Calculated properties

formula	symmetry	lab value	functional	remark	result
BaRaPd2O6	P3m1, no. 156	-	DFT (PBEsol)	doubtful	hole mass (harmonic mean over directions) 2.023 m_e
BaPtWO6	P312, no. 149	-	PET-OMat-S (machine-learned potential)	without LO-TO splitting	highest zone-center phonon 714 cm-1
Be2Cl3I	Cm	-	PET-MAD-S 1.6+D3(BJ) (machine-learned potential)	without LO-TO splitting	highest zone-center phonon 662 cm-1
zincblende magnesium telluride	-	MgTe (P63mc): volume 33.00 Å³/atom (diffraction)	DFT (r2SCAN)	-	volume 33.7 Å³/atom